Simulation summary

Within mTASK, w-indium(III) nitride is found to have a calculated band gap of 0.4 eV. Experiment gives InN (P63mc) a band gap of 0.7 eV (photoluminescence). EuMn2As2 in P-3m1 was studied in SOGGA (remark: not the ground state), where its calculated band gap equals 0.0 eV. beta-platinum(IV) oxide in Pnnm (uniaxial ε_[001] = -4.5%, ε⊥ = 0) was studied in DFT (LDA), where its calculated band gap equals 0.8 eV. Measurements on PtO2 (P-3m1) find a band gap of 1.8 eV (nanostructure, quoted from Jin et al.). Sc4Fe3Ru in Im-3m was studied in WC, where its calculated band gap equals 0.0 eV. Within PBE0, MgCu2HfTe4 in I-42m is found to have a calculated band gap of 2.4 eV. NbNi2Mg in P4/mmm (on the lattice of NbNi2In) was studied in DFT (LDA), where its calculated band gap equals 0.0 eV. germanium(IV) sulfide (GeS2) in P42/nmc (shear strain of +1.2% between the [100] and [001] directions) was studied in DD-RSH-CAM, where its calculated band gap equals 2.8 eV. Measurements on unstrained GeS2 (amorphous, glass) find an optical gap of 3.2 eV (approximate). Within WC, Mg3Be3Se4Te2 in P3m1 is found to have a calculated band gap of 1.3 eV.